Au1 Ni1 Sr1 Zn1 [R3m], same cell size and shape as SrNiCuZn by r²SCAN (remark: without LO-TO splitting) → highest zone-center phonon 251 cm⁻¹
MgGa2GeN4 [I-42m] by PBEsol (remark: without LO-TO splitting) → highest zone-center phonon 708 cm⁻¹
Pb1 Sn2 Te4 Zn1 [P2/m] by PBEsol (remark: without LO-TO splitting) → highest zone-center phonon 125 cm⁻¹
Cu1 Mo1 Ta1 V1 [F$\bar{4}$3m] by PET-OMat-S (machine-learned potential) (remark: without LO-TO splitting) → highest zone-center phonon 216 cm⁻¹
Pb1 Te2 [I4/mcm], under +6.75% shear between [110] and [001] by r²SCAN (remark: without LO-TO splitting) → highest zone-center phonon 180 cm⁻¹
Cd1 Se1 Sn1 Te1 [R3m] by PBEsol (remark: without LO-TO splitting) → highest zone-center phonon 180 cm⁻¹
ordered In$_{0.6}$Ga$_{0.4}$Sb [R3m] by r²SCAN (remark: without LO-TO splitting) → highest zone-center phonon 213 cm⁻¹
ordered Hf$_{0.75}$Zr$_{0.25}$ [P$\bar{6}$m2] by PBEsol (remark: without LO-TO splitting) → highest zone-center phonon 133 cm⁻¹
Al1 Ca1 Cu1 Zn1 [R3m] by PBEsol (remark: without LO-TO splitting) → highest zone-center phonon 328 cm⁻¹
C2 Co1 Lu1 [Amm2], under +2.25% shear between [001] and [010] by PET-OMat-S (machine-learned potential) (remark: without LO-TO splitting) → highest zone-center phonon 1329 cm⁻¹
Lu3 O7 Ta1 [C222$_{1}$], same cell size and shape as La$_{3}$TaO$_{7}$ by PBEsol (remark: without LO-TO splitting) → highest zone-center phonon 773 cm⁻¹
In1 Ti1 [P4/mmm], same cell size and shape as MnIn by r²SCAN (remark: without LO-TO splitting) → highest zone-center phonon 254 cm⁻¹
scheelite-type HfSiO4 [I41/a] by PBEsol (remark: without LO-TO splitting) → highest zone-center phonon 878 cm⁻¹; vs lab value: HfSiO4 (I41/amd): highest zone-centre phonon = 1022 cm⁻¹ (powder, Raman spectroscopy)
HgCdSe2 [P3m1] by PBEsol (remark: without LO-TO splitting) → highest zone-center phonon 185 cm⁻¹
As2 Ga3 P1 [Imm2] by PBEsol (remark: without LO-TO splitting) → highest zone-center phonon 354 cm⁻¹
As1 Cl1 Se1 [P6$_{3}$mc] by r2SCAN+D3(BJ) (remark: without LO-TO splitting) → highest zone-center phonon 296 cm⁻¹
Cu4Ni2Sn3Sb3 [R32], +3% biaxial strain in the (11-20) plane, other dimensions held by PET-OMat-S (machine-learned potential) (remark: without LO-TO splitting) → highest zone-center phonon 193 cm⁻¹
Ag3 Bi1 Se4 [P$\bar{4}$3m] by r²SCAN (remark: without LO-TO splitting) → highest zone-center phonon 164 cm⁻¹
La1 Se2 Tl1 [R$\bar{3}$m] by HSE06 (remark: without LO-TO splitting) → highest zone-center phonon 154 cm⁻¹
Ag1 Al1 Br6 Rb2 [Fm$\bar{3}$m], same cell size and shape as Rb$_{2}$AgAlCl$_{6}$ by r²SCAN (remark: without LO-TO splitting) → highest zone-center phonon 347 cm⁻¹
Hf1 O6 Sc1 Ta1 [P4$_{2}$nm], +4.5% axial strain along [100] at fixed cross-section by PBEsol (remark: without LO-TO splitting) → highest zone-center phonon 773 cm⁻¹
ordered Sc$_{0.2}$Ga$_{0.8}$N [I4/m] by GFN1-xTB (tight binding) (remark: without LO-TO splitting) → highest zone-center phonon 431 cm⁻¹
Bi2 Ir1 Li1 O6 [R3], -2.4% isotropic strain within the (11$\bar{2}$0) plane by PBEsol (remark: without LO-TO splitting) → highest zone-center phonon 639 cm⁻¹
Ge2 Mo1 Nb1 Si2 [Amm2] by PBEsol (remark: without LO-TO splitting) → highest zone-center phonon 343 cm⁻¹